Simulation summary

formula; symmetry; method; remark; result; expt.
aluminum nitride (AlN); -; GGA-PBE; without LO-TO splitting; ω_max(Γ) 708 cm⁻¹; AlN (F-43m): highest zone-centre phonon = 646 cm⁻¹ (film, infrared spectroscopic ellipsometry)
Cs₂LiBiBr₆; Fm3̄m, #225; RPBE; -; hole conductivity effective mass (directional harmonic mean) 1.480 m_e; -
aluminum arsenide (AlAs); -; r²SCAN+D3(BJ); -; calculated bandgap 1.80 eV; band gap = 2.15 eV (zincblende, 298 K)
ordered Ga₀.₈Al₀.₂As; I4̄, #82; PBE+D3; -; hole conductivity effective mass (directional harmonic mean) 0.100 m_e; -